With PBEsol, we obtain for NaSrAt3 in P63/mmc (at 3 GPa) a volume of 41.8 Å³ per atom.
Calculations on InGa$_2$Sb$_3$ in P6$_3$mc with N12 (remark: without LO-TO splitting) yield an ω$_{max}$(Γ) of 207 1/cm.
With r²SCAN+SOC, we obtain for tetragonal rutile tin dioxide (-2.4% isotropic strain within the (100) plane) a strain energy E$_s$ of 12.62 meV/atom and a mean in-plane stress σ$_∥$ (positive = tensile) of -6.958 GPa.
Calculations on GeAs$_2$Te$_4$ in R$\bar{3}$m (+2.4% isotropic strain within the (0001) plane) with r²SCAN+rVV10 yield a relative change in the (0001) interplanar spacing of -2.830 %.
With rev-vdW-DF2, we obtain for CsIn4Cl5 in I4/m a hole effective mass (harmonic mean over directions) of 0.774 m0.
Calculations on BaAuSi$_3$ in I4mm with LDA yield a calculated bandgap energy of 0.00 eV.
Experimentally, GeO2 (P42/mnm) has a volume of 9.26 Å³/atom (diffraction). With HSE06, we obtain for germanium dioxide (GeO$_2$) in Pnma a volume of 10.1 Å³ per atom.
Calculations on BaAg$_2$O$_2$ in I4$_1$/amd with HSE06 yield a calculated bandgap energy of 3.09 eV.
With optPBE-vdW, we obtain for Ti$_2$Sn$_2$Te$_3$SSe$_4$ in P1 ([010], [001] shear strain component = +3.6%) a strain energy E$_s$ of 1.325 meV/atom and a shear stress of 0.358 GPa.
With BEEF-vdW, we obtain for CuSc$_3$As$_2$Te$_2$ in P$\bar{4}$m2 (remark: without LO-TO splitting) an ω$_{max}$(Γ) of 260 1/cm.
With HSE06+BSE, we obtain for MgZn$_2$F$_6$ in P$\bar{3}$1m (at a pressure of 8 GPa) a ground-state direct-exciton binding energy of 1.567 eV, a lowest dipole-allowed exciton energy of 6.472 eV and a n(589 nm) with excitonic effects of 1.531.
Calculations on ZnAg$_6$Al in P$\bar{6}$m2 (lattice fixed to that of MgAg$_6$Al) with r²SCAN+D3(BJ) yield a mean density of states in a window of roughly ±0.2 eV centred on E$_F$ of 0.312 states/eV per atom.
Calculations on chalcopyrite BeGeN$_2$ with LDA yield a formation enthalpy of -0.91 eV per atom.
With HISS+SOC, we obtain for BaGe$_2$Si$_2$ in P$\bar{3}$m1 a calculated bandgap energy of 0.00 eV.
Experiment gives TiRh3 (Pm-3m) a band gap of 0 eV (a metal, no gap). Calculations on L12 TiRh$_3$ with HSE06 yield a calculated bandgap energy of 0.00 eV.
Calculations on MgZr$_2$Zn in P4/mmm with WC yield a mean density of states in a window of roughly ±0.2 eV centred on E$_F$ of 0.910 states/eV per atom.
Calculations on MgAl2Se4 in Cccm with LDA (remark: doubtful: it includes the strain energy of another functional's geometry) yield a formation enthalpy of -0.85 eV per atom.
Calculations on BiTlSe3 in R3m (on the lattice of BiInSe3) with r²SCAN+D3(BJ) yield a minimum optical phonon frequency ω$_{min}$ at the Γ point (imaginary modes negative) of 28.77 1/cm.
With PET-MAD-S 1.6 (machine-learned potential), we obtain for Sn$_4$C$_3$Ge in I$\bar{4}$2m (remark: without LO-TO splitting) an ω$_{max}$(Γ) of 571 1/cm.
With OFR2, we obtain for Au2ZnSiTe4 in I-42m a volume of 28.8 Å³ per atom.
With r²SCAN+D3(BJ), we obtain for Bi$_3$InS$_6$ in R3m (+1.5% isotropic strain within the (0001) plane) a minimum optical phonon frequency ω$_{min}$ at the Γ point (imaginary modes negative) of 17.75 1/cm.
With r2SCAN, we obtain for Ti$_2$CoIr$_3$ in R$\bar{3}$m a formation enthalpy of -0.44 eV per atom.
Calculations on SnSi$_7$C$_8$ in P$\bar{4}$m2 with r²SCAN+rVV10 yield a calculated minimum direct band gap of 1.371 eV.
Calculations on RuRh$_3$ in Pm$\bar{3}$m with PBEsol yield a formation enthalpy of 0.03 eV per atom.
With HSE06, we obtain for Ca$_2$Pd$_3$Ag in R$\bar{3}$m a minimum optical phonon frequency ω$_{min}$ at the Γ point (imaginary modes negative) of 47.96 1/cm.
Calculations on Rb$_2$Ca$_2$SbBi in P4mm (+3% axial strain along [100] at fixed cross-section) with SevenNet-0 (machine-learned potential) yield a strain energy E$_s$ of 3.310 meV/atom and a uniaxial normal stress (compression negative) of 0.817 GPa.
Calculations on K$_2$NaZnF$_6$ in I4/m with LDA (remark: doubtful: the average over energy may be far from the value at the Fermi level itself, and can even change the other way) yield a mean density of states in a window of roughly ±0.2 eV centred on E$_F$ of 0.858 states/eV per atom.
With SOGGA, we obtain for Sr$_2$CaGaN$_3$ in P4/mmm (remark: without LO-TO splitting) an ω$_{max}$(Γ) of 806 1/cm.
Calculations on SrAuZn$_2$Sn in I4mm with PET-MAD-S 1.6 (machine-learned potential) yield a formation enthalpy of -0.48 eV per atom.
With BLYP, we obtain for Zn2SSe in I-42d (remark: doubtful: the differences between the cells may be largely numerical noise or rounding; without LO-TO splitting) an ω$_{max}$(Γ) of 301 1/cm.
With r2SCAN, we obtain for LuCo in P2$_1$/m an a of 3.973 Å, a unit-cell parameter b of 3.772 Å, a lattice parameter c of 5.296 Å, a ρ of 10.56 g/cc, a mean NN distance of 2.500 Å and an average bond length from Lu to its 7 closest atoms of 2.864 Å.
Calculations on nickel carbodiimide (NiCN$_2$) in R$\bar{3}$m with PET-OMat-S (machine-learned potential) yield an incompressibility of 143 GPa.